Calculated properties

PET-MAD-S 1.6 (machine-learned potential) run on Cu1 Ru5 [P-62m, hexagonal] finished: incompressibility = 267 GPa
N12 run on F6 Rh1 Sb1 [R-3, rhombohedral] (remark: doubtful: it includes the strain energy of another functional's geometry) finished: formation enthalpy = -1.99 eV/atom
LDA run on Ca1 Pt2 Y1 [P4/mmm, tetragonal], uniaxial [001] strain of +1.5% finished: volume = 20.1 A^3/atom
r²SCAN run on W5Cu [Cmmm] finished: formation enthalpy = 0.32 eV/atom
r²SCAN run on Ca4 N4 Ru1 [P-1, triclinic] finished: lattice parameter a = 6.022 Å, length of lattice vector b = 6.035 Å, length of lattice vector c = 8.571 Å, theoretical density = 3.859 g/cm3, mean distance to the closest neighbouring atom = 2.132 Å, mean interatomic distance between calcium and its 4 nearest neighbouring atoms = 2.449 Å
r²SCAN run on Ge2 Pd1 Sr1 Zn1 [I-4m2, tetragonal] finished: out-of-plane (c-axis) ρλ product = 12.60 10⁻¹⁶ Ω m²
PBEsol run on gallium nitride [P4_2/mnm, tetragonal] finished: arithmetic mean of the Voigt and Reuss shear moduli = 88.42 GPa, Young's modulus E in the Hill approximation = 227.1 GPa, single-crystal elastic constant C11 = 261.6 GPa, single-crystal elastic constant C12 = 120.3 GPa, single-crystal elastic constant C13 = 116.0 GPa; vs observed: GaN (P63mc): shear modulus 120 GPa (isotropic average), Young's modulus 294 GPa
PBEsol run on Cd2 Hg2 Mg2 S5 Te1 [C2, monoclinic] finished: electron effective mass = 0.11 m_e
r2SCAN+rVV10 run on FeRh2In [P4/mmm], -1.5% uniaxial strain along [100] finished: theoretical bandgap = 0.00 eV
optB86b-vdW run on Al1 Pd2 Y1 [P6_3/mmc, hexagonal], at 6 GPa finished: theoretical bandgap = 0.00 eV
optB88-vdW run on As1 Ga3 In1 Sb3 [Cm, monoclinic], at 3 GPa finished: density of electronic states g(E) within roughly 0.2 eV on either side of the Fermi level = 0.384 states/eV per atom
r²SCAN run on Be1 Se1 Te1 Zn1 [P1, triclinic] finished: theoretical density = 5.133 g/cm3, mean distance to the closest neighbouring atom = 2.372 Å, lattice parameter a = 6.923 Å, length of lattice vector b = 6.923 Å, length of lattice vector c = 6.952 Å, mean interatomic distance between tellurium and its 4 nearest neighbouring atoms = 2.538 Å
HSE06 run on F6 Mo1 Pb1 [R-3, rhombohedral] finished: minimum optical phonon frequency ω_min at the Γ point (imaginary modes negative) = 35.02 cm-1
CHGNet 0.3.0 (machine-learned potential) run on MgS [F-43m] finished: volume = 23.1 A^3/atom; vs observed: MgS (Fm-3m): volume 17.61 Å³/atom (diffraction)
LMBJ run on ordered Mg0.5Zn0.5O [P4/mmm, tetragonal], at 15 GPa finished: theoretical bandgap = 4.09 eV; vs observed: Mg0.5Zn0.5O (alloy): band gap 4.5 eV (film, metastable solid solution)
PBEsol run on ZrCoBi [F-43m], +1% uniaxial strain along [110] (remark: without LO-TO splitting) finished: highest phonon wavenumber at q = 0 (without LO–TO splitting) = 223 cm-1